Simulation summary

When GaS [P-3c1] is calculated with rev-vdW-DF2, the atomic volume is 22.7 Å3/atom. Experiment gives GaS (P63/mmc) a volume of 21.57 Å³/atom (diffraction).
We ran DFT (r2SCAN) on Re3Co [P63/mmc] and found that its shear elastic modulus is 180 GPa and its Young modulus is 461 GPa.
We ran DFT (r2SCAN) on a neutral vacancy on the N sublattice (V<sub>N</sub>) in Hf<sub>11</sub>Nb<sub>5</sub>N<sub>16</sub> [Cm] and found that its change in total supercell magnetisation on introducing a vacancy is 0.00 μB.
When Li<sub>2</sub>BeO<sub>2</sub> [P2<sub>1</sub>/c] is calculated with an optimally tuned hybrid (PBE-based), the calculated lowest direct band gap minus fundamental band gap from the optimally tuned hybrid is 0.00 eV, the SR exact-exchange weight from optimal tuning is 35.5 % and the WF spread Ω for the orbital used to tune the hybrid is 0.87 Å².
We ran DFT (r2SCAN) on a (001) slab of ThCo<sub>2</sub>Si<sub>2</sub> [I4/mmm] and found that its r2SCAN molecular adsorption energy of H<sub>2</sub> is -0.13 eV.
We ran DFT (r2SCAN) on LuHf<sub>2</sub>Pt<sub>3</sub>Sn<sub>2</sub>Bi [Imm2] and found that its net spin moment is 0.00 μB/atom.
We ran r2SCAN+U (on a learned potential's structures, which DFT didn't relax again where its forces were small, with any size correction from that potential's own relaxations) on La4FeAl3O12 [R-3c] (ion: H, by: interstitial, directions: 3) and found that its migration energy E<sub>m</sub> for 3D diffusion of H_i is 0.34 eV.
We ran hybrid DFT (HSE06) on Nd2O3 [R-3c] (remark: 4f levels left out) and found that its calculated band-gap energy is 5.27 eV. In experiments on Nd2O3 (P-3m1), the band gap is 4.4 eV (optical measurement).
We ran DFT (r2SCAN) on Nd3WO6(BO3) [P63] and found that its formation enthalpy is -3.27 eV per atom.
We ran r2SCAN+rVV10 on PbSc<sub>4</sub>S<sub>3</sub> [I4/mmm] and found that its net spin moment is 0.00 μB/atom.
When the (11-21) surface of CuIr2O6 [P321] is calculated with DFT (r2SCAN), the surface energy is 1.47 J/m².
We ran DFT (LDA) on CuAu<sub>2</sub>Al<sub>2</sub> [P-3m1] and found that its net spin moment is 0.00 μB/atom.
When Cu<sub>2</sub>HgGeTe<sub>2</sub>Se<sub>2</sub> [C2] is calculated with hybrid DFT (HSE06), the calculated band-gap energy is 0.42 eV.
We ran r2SCAN+U+rVV10 on a (001) slab of TlFe(CO<sub>3</sub>)(TeO<sub>3</sub>) [P1] and found that its surface energy is 0.35 J/m².
When NaSc8N4H7F20 [Pm] is calculated with DFT (r2SCAN), the formation enthalpy is -3.09 eV per atom.
We ran r2SCAN+rVV10 on the (221) surface of SnNbO4 [Cmmm] and found that its ionisation energy is 6.07 eV.
When Sr<sub>4</sub>PdO<sub>5</sub> [I4/m] is calculated with DFT (r2SCAN), the atomic volume is 15.9 Å3/atom.
We ran PBE0 on Y5AlSi6O21 [C2] and found that its static dielectric constant is 9.3.
We ran r2SCAN+rVV10 on LiSr<sub>3</sub>AlAs<sub>2</sub>Se<sub>2</sub> [P2/m] and found that its atomic volume is 26.0 Å3/atom.
When NdNiGe<sub>3</sub> [I4mm] is calculated with DFT (r2SCAN), the atomic volume is 18.4 Å3/atom.
We ran DFT (r2SCAN) on RhGeO<sub>4</sub> [Cmmm] and found that its ρ<sub>calc</sub> is 6.67 g cm⁻³, its formation energy with respect to competing phases is 69 meV/atom, its crystal binding energy relative to isolated atoms is 4.76 eV per atom and its Fermi-level density of states is 0.13 per eV per atom.
We ran r2SCAN+rVV10 on CsCuPd3Se4 [P3m1] and found that its ρ<sub>calc</sub> is 5.02 g cm⁻³, its formation energy with respect to competing phases is 160 meV/atom and its crystal binding energy relative to isolated atoms is 3.64 eV per atom.
When Zn<sub>2</sub>Ti<sub>3</sub>Ta<sub>2</sub>O<sub>13</sub> [P-1] is calculated with DFT (r2SCAN), the net spin moment is 0.00 μB/atom.
When NaZn<sub>6</sub>TlGe<sub>8</sub>As<sub>16</sub> [P1] is calculated with DFT (r2SCAN), the formation enthalpy is -0.17 eV per atom.
We ran DFT (r2SCAN) on Ba<sub>2</sub>Al(PO<sub>4</sub>)<sub>2</sub>(OH) [P2<sub>1</sub>/m] and found that its atomic volume is 12.3 Å3/atom.
When Nb<sub>3</sub>Ge<sub>5</sub>As [C2] is calculated with r2SCAN+rVV10, the compression modulus is 157 GPa.
We ran DFT (r2SCAN) on Pa<sub>2</sub>C [P-3m1] and found that its formation enthalpy is -0.20 eV per atom.
We ran DFT (r2SCAN) on Zr<sub>6</sub>SiBr<sub>8</sub>Cl<sub>4</sub> [P-1] and found that its largest atomic magnetic moment is 0.11 μB, its magnetization is 0.00 T and its ferromagnetic stabilization energy relative to the lowest competing magnetic order is 3 meV per magnetic atom.
We ran hybrid DFT (HSE06) on Cu<sub>3</sub>PaSe<sub>4</sub> [P-43m] and found that its calculated band-gap energy is 1.30 eV.
We ran DFT (r2SCAN) on Mg<sub>2</sub>FeIr<sub>2</sub> [I4/mmm] and found that its compression modulus is 106 GPa.
We ran r2SCAN+rVV10 on Ca2LaBi2OSe5 [P3m1] and found that its net spin moment is 0.00 μB/atom.
We ran r2SCAN+rVV10 on Ca<sub>3</sub>C<sub>18</sub>F<sub>2</sub> [P-62m] and found that its formation enthalpy is -0.55 eV per atom.